{"formula": "HfZrTi2Si4", "sg": "Pmmm, orthorhombic", "xc": "PET-OMAD-S (machine-learned potential)", "formation energy per atom [eV atom⁻¹]": -0.57}
{"formula": "TiGeSi2N4O2", "sg": "P1, triclinic", "case": "uniaxial [010] strain of +2.4%, laterally clamped", "xc": "DFT (PBEsol)", "longitudinal stress in uniaxial tension (+) or compression (−) [GPa]": 5.061}
{"formula": "Ge2BiInS5", "sg": "P3m1, trigonal", "xc": "TASK", "computed minimum direct energy gap [eV]": 1.253}
{"formula": "Ga4SbAs2P", "sg": "P-42m", "xc": "DFT (PBEsol)", "density [g/cm3]": 5.158, "average nearest-neighbor distance ⟨d_NN⟩ [Å]": 2.441, "lattice parameter a [Å]": 5.723, "c-axis length [Å]": 5.715, "⟨d_NN⟩ (Ga site, 4-fold coordination) [Å]": 2.479}
{"formula": "Cr2AlNbSe6", "sg": "R3, rhombohedral", "xc": "PET-OMat-S (machine-learned potential)", "bulk modulus B_0 [GPa]": 56}
{"formula": "TaMo3As4", "sg": "P-6m2", "xc": "DFT (PBEsol)", "remark": "doubtful: it includes the strain energy of another functional's geometry", "relative energy vs. Pmm2 ordering [meV per atom]": -11.25}
{"formula": "TiPt2S2Se4", "case": "sheet, +1% uniaxial strain along a shortest lattice vector", "xc": "DFT (LDA)", "computed minimum direct energy gap [eV]": 0.735}
{"formula": "lead(II) metavanadate", "sg": "C2/m, monoclinic", "case": "+1.5% (001) biaxial strain", "xc": "hybrid DFT (HSE06)", "computed minimum direct energy gap [eV]": 3.359, "lab value": "unstrained PbV2O6 (Pnma): band gap 2.6 eV"}
{"formula": "LuSbO3", "sg": "R-3, rhombohedral", "xc": "DFT (PBEsol)", "remark": "doubtful", "harmonic average of the effective mass of holes over crystal directions [m₀]": 3.310}
{"formula": "HfSiO4", "sg": "I41/amd", "xc": "PET-OMat-S (machine-learned potential)", "frequency of the lowest Γ-point optical mode (negative values denote imaginary frequencies) [cm⁻¹]": 145.1}
{"formula": "NbSi5C6", "sg": "P3m1, trigonal", "xc": "PET-OMat-S (machine-learned potential)", "average volume per atom [Å^3/atom]": 11.1}
{"formula": "GeSc2Se2Te2", "sg": "I-4m2, tetragonal", "xc": "DFT (LDA)", "remark": "doubtful: the gap is so narrow that the bands may be crossed or inverted", "computed minimum direct energy gap [eV]": 0.276}
{"formula": "TiSiCO6", "sg": "P2", "xc": "SevenNet-0+D3(BJ) (machine-learned potential)", "formation energy per atom [eV atom⁻¹]": -2.24}
{"formula": "MnCoPd3Pt3", "sg": "P-4m2", "xc": "SevenNet-l3i5 (machine-learned potential)", "remark": "without LO-TO splitting", "ω_max(Γ) [cm⁻¹]": 223}
{"formula": "Zn2SnGeO6", "sg": "R3, rhombohedral", "xc": "PBEsol0", "computed minimum direct energy gap [eV]": 3.932}
{"formula": "SnGeSi6", "sg": "R3m, rhombohedral", "case": "+3.6% (0001) biaxial strain", "xc": "DFT (r2SCAN)", "computed minimum direct energy gap [eV]": 0.351}